{"compound": "YTlTe2", "space_group": "I4/mcm", "method": "WC", "calculated energy band gap [eV]": 0.5}
{"compound": "Zr3Ag4Ge2", "space_group": "No. 189", "method": "LDA", "N(E) within ~0.2 eV of EF [states/eV per atom]": 0.420}
{"compound": "CaCu3Os4O12", "space_group": "No. 204", "method": "SCAN", "remark": "doubtful: it includes the strain energy of another functional's geometry", "ΔEf [eV/atom]": -1.1}
{"compound": "AgInO2", "space_group": "R-3m", "system": "on the lattice of NaInO2", "method": "PBEsol", "remark": "doubtful", "N(E) within ~0.2 eV of EF [states/eV per atom]": 0.104}
{"compound": "CaPbSn2O6", "space_group": "P4/mmm", "system": "at 20 GPa", "method": "HSE06@PBE", "calculated energy band gap [eV]": 4.8}
{"compound": "BiMnPtO5", "space_group": "P-1", "method": "PBE+U", "a [Å]": 5.438, "lattice parameter b [Å]": 6.804, "c [Å]": 7.147}
{"compound": "WAsBr", "space_group": "No. 187", "system": "at 6 GPa", "method": "PBE+D3(BJ)", "mean atomic volume [Å³/atom]": 18}
{"compound": "ThGeO4", "space_group": "I41/a", "system": "-1.5% biaxial strain in the (001) plane", "method": "r2SCAN", "remark": "without LO-TO splitting", "ω_max(Γ) [cm^-1]": 789}
{"compound": "AuAg2Sb", "space_group": "No. 187", "method": "PBEsol", "density ρ [g/cm3]": 11.56, "average nearest-neighbor distance [Å]": 2.875, "a [Å]": 3.086, "c [Å]": 9.306, "avg. NN distance at the Sb site (12 neighbors) [Å]": 3.065}
{"compound": "Cd2ZnSe3", "space_group": "No. 119", "system": "+1% biaxial strain in the (001) plane", "method": "HSE06@PBE", "calculated energy band gap [eV]": 1.5, "lab value": "unstrained Cd2ZnSe3 (alloy, P63mc): band gap = 1.99 eV (295 K, photoluminescence)"}
{"compound": "hexagonal InN", "system": "+1.5% biaxial strain in the (0001) plane, other dimensions held", "method": "PBE", "average nearest-neighbor distance [Å]": 2.203, "d_min(N–first shell) [Å]": 2.203, "d_max from N to its first coordination shell [Å]": 2.204}
{"compound": "VTa3P4", "space_group": "Pmm2", "method": "PET-OMat-S (machine-learned potential)", "remark": "without LO-TO splitting", "ω_max(Γ) [cm^-1]": 415}
{"compound": "Be2MgZn2O5", "space_group": "No. 8", "system": "-3% biaxial strain in the (001) plane", "method": "PBEsol", "d_max from Zn to its first coordination shell [Å]": 1.963, "strain perpendicular to the (001) plane [%]": 3.945}
{"compound": "Cu4InGa3O8", "space_group": "No. 12", "system": "-1.6% biaxial strain in the (001) plane", "method": "LDA", "calculated energy band gap [eV]": 1.0}
{"compound": "ScIrSi3", "space_group": "No. 107", "system": "+4.5% uniaxial strain along [110]", "method": "PBEsol", "mean atomic volume [Å³/atom]": 16}
{"compound": "MgHgF4", "space_group": "No. 65", "system": "+0.8% biaxial strain in the (100) plane", "method": "LDA", "energy relative to the unstrained structure [meV per atom]": 0.960, "mean in-plane normal stress in the tension-positive convention [GPa]": 1.901}
{"compound": "Pb2SeTe", "space_group": "No. 8", "method": "LAK", "remark": "doubtful: it includes the strain energy of another functional's geometry", "ΔE relative to the C2/m configuration [meV per atom]": -7.446}
{"compound": "SnSi2O6", "space_group": "No. 21", "system": "+1.2% uniaxial strain along [010]", "method": "MACE-MPA-0 (machine-learned potential)", "mean atomic volume [Å³/atom]": 17}
{"compound": "ZnSn3O4", "space_group": "No. 99", "system": "at 1 GPa", "method": "PBE0@PBE", "calculated direct gap Eg,dir [eV]": 2.928}
{"compound": "NaKCl2", "space_group": "No. 166", "method": "LAK", "calculated energy band gap [eV]": 5.9}
{"compound": "AgCu4NiSn2", "space_group": "No. 38", "system": "+0.5% biaxial strain in the (100) plane", "method": "PBEsol", "remark": "doubtful", "energy relative to the unstrained structure [meV per atom]": 0.340}
{"compound": "Sn2Ge2C", "space_group": "No. 8", "method": "vdW-DF-C09", "remark": "doubtful", "N(E) within ~0.2 eV of EF [states/eV per atom]": 0.078}
{"compound": "SnSiO4", "space_group": "No. 109", "method": "PBEsol", "incompressibility [GPa]": 216}
{"compound": "Cd2MgSSe2", "space_group": "No. 119", "method": "PBE", "mean atomic volume [Å³/atom]": 28}
{"compound": "GeSi3O8", "space_group": "Cmmm", "method": "PET-MAD-S 1.6 (machine-learned potential)", "mean atomic volume [Å³/atom]": 8}
{"compound": "Sn2AsI", "space_group": "No. 166", "system": "at 3 GPa", "method": "PBE", "N(E) within ~0.2 eV of EF [states/eV per atom]": 0.141}
{"compound": "Pt3Zn3Sn2", "space_group": "No. 25", "system": "-2% biaxial strain in the (010) plane", "method": "PBE", "mean atomic volume [Å³/atom]": 18}
{"compound": "Sr2HfTiO6", "space_group": "P4/mmm", "method": "r2SCAN", "remark": "doubtful", "directionally averaged hole effective mass (harmonic mean) [m_e]": 1.244}
{"compound": "GaAlN2", "space_group": "No. 160", "method": "PBEsol", "a [Å]": 3.139, "c [Å]": 15.38, "density ρ [g/cm3]": 4.736, "average nearest-neighbor distance [Å]": 1.905, "min. NN distance for Ga [Å]": 1.936}
{"compound": "Co2Cu3", "space_group": "No. 166", "system": "-1.5% biaxial strain in the (0001) plane", "method": "EAM (force field)", "mean atomic volume [Å³/atom]": 11}
{"compound": "BiScTe3", "system": "sheet", "method": "HSE03", "remark": "doubtful", "ionisation energy [eV]": 5.1}
{"compound": "PbSb4Te7", "space_group": "No. 164", "method": "PBE+rVV10L", "remark": "doubtful: it includes the strain energy of another functional's geometry", "ΔEf [eV/atom]": -0.2}